Compound, Space group, Case, Theory, Calculated band gap [eV], experiment
monoclinic C5H12N2S, "P21/c, monoclinic", at 1 GPa, GW (G0W0 from PBEsol), 6.34, -
monoclinic ordered CuAl0.5Ga0.5Te2, "Pc, monoclinic", -, GAM, 0.46, "CuAl0.5Ga0.5Te2 (alloy, I-42d): band gap = 1.65 eV (film, optical absorption)"